First-principles data

We ran SevenNet-0 (machine-learned potential) on SnSiO4 (space group P2) (+1% biaxial strain in the (001) plane) and found that its cell volume per atom is 16 A^3/atom.

We ran SevenNet-0 (machine-learned potential) on ZrSn₂TiO₈ (space group I4̄, #82) and found that its cell volume per atom is 11 A^3/atom.

We ran PBEsol on Hg₃SSeTe (space group P3m1, #156) and found that its cell volume per atom is 30 A^3/atom.

When pyrite-type PtP₂ is calculated with r²SCAN, the cell volume per atom is 16 A^3/atom. Experimentally, it has a volume of 15.40 Å³/atom (diffraction).

We ran PBEsol on alpha-LiAlO₂ (space group R3̄m, #166) (ε_[0001] = -0.5%, uniaxial) and found that its cell volume per atom is 8 A^3/atom. In experiments on unstrained LiAlO2 (P41212), the volume is 10.43 Å³/atom (345 K, diffraction).

When PbSi₅C₃Ge₃ (space group Pm, #6) is calculated with PET-OMat-S (machine-learned potential), the cell volume per atom is 17 A^3/atom.

When rhombohedral Sb (space group R-3m) is calculated with PBE, the cell volume per atom is 32 A^3/atom. Experiment gives it a volume of 30.14 Å³/atom (diffraction).

When Mo₅Ag₂ (space group Fmmm, #69) ((001) biaxial strain, ε = -2.25%) is calculated with EAM (force field), the cell volume per atom is 16 A^3/atom.

When B2 CoAl (P = 1.5 GPa) is calculated with PBE, the cell volume per atom is 11 A^3/atom.

When MnZnO2 (space group Cm) is calculated with PBEsol, the cell volume per atom is 12 A^3/atom.

When TiSn₂S₆ (space group P3̄m1, #164) ((0001) biaxial strain, ε = +2.4%) is calculated with PET-OMat-S+D3(BJ) (machine-learned potential), the cell volume per atom is 22 A^3/atom.

When AsRuO₃ (space group R3m, #160) ((0001) biaxial strain, ε = -1.6%) is calculated with PET-MAD-S 1.6 (machine-learned potential), the cell volume per atom is 13 A^3/atom.